Simulation summary

antiperovskite Mn₃SnN by DFT (r2SCAN) => average volume per atom 13.7 Å³/atom
C₂₂H₂₆CuF₆N₆O₂Si (P1̄) by r2SCAN+rVV10 => average volume per atom 9.1 Å³/atom
ordered AlSBr₀.₅Cl₀.₅ (Cm) by r2SCAN+rVV10 => average volume per atom 24.9 Å³/atom
green phase BaSm₂CuO₅ by r2SCAN+U => average volume per atom 14.4 Å³/atom [experiment: volume 14.42 Å³/atom (diffraction)]